trigonal BeZnSeTe in P3m1, -0.75% biaxial strain in the (0001) plane by optB88-vdW -> cell volume per atom 22.9 Å³ per atom
orthorhombic ordered Zr0.5Ti0.5Ge in Pmmn by PET-OMAD-S (machine-learned potential) -> cell volume per atom 17.2 Å³ per atom
tetragonal ScTiN2 in P4/mmm by LDA -> cell volume per atom 9.9 Å³ per atom
rhombohedral ordered Hf0.2Ti0.8N in R-3m, +1.5% uniaxial strain along [11-20] by SevenNet-l3i5 (machine-learned potential) -> cell volume per atom 10.1 Å³ per atom
orthorhombic CsCrNb2O7 in Pmc2_1 by PBE+U -> cell volume per atom 14.7 Å³ per atom
cubic PbZrO3 by MACE-MPA-0+D3(BJ) (machine-learned potential) -> cell volume per atom 14.7 Å³ per atom [lab value: PbZrO3 (Pbam): volume 14.25 Å³/atom (300 K, diffraction)]
MgAl2SnO6 in P-3m1 by PBE+D3(BJ) -> cell volume per atom 11.3 Å³ per atom
hexagonal Cs2Cd3N2Se in P6/mmm by PBE -> cell volume per atom 37.5 Å³ per atom
tetragonal ordered Ga0.5Al0.5P in P-4m2 by PBEsol -> cell volume per atom 20.3 Å³ per atom
orthorhombic ordered Hf0.5Zr0.25Ti0.25O2 in Pmm2, at 15 GPa by PBE -> cell volume per atom 10.3 Å³ per atom
RhCuAl4 in Cmmm, at 15 GPa by r2SCAN -> cell volume per atom 14.8 Å³ per atom
cubic TlF in Fm-3m by SevenNet-0 (machine-learned potential) -> cell volume per atom 22.7 Å³ per atom [lab value: TlF (Pma2): volume 21.63 Å³/atom (diffraction)]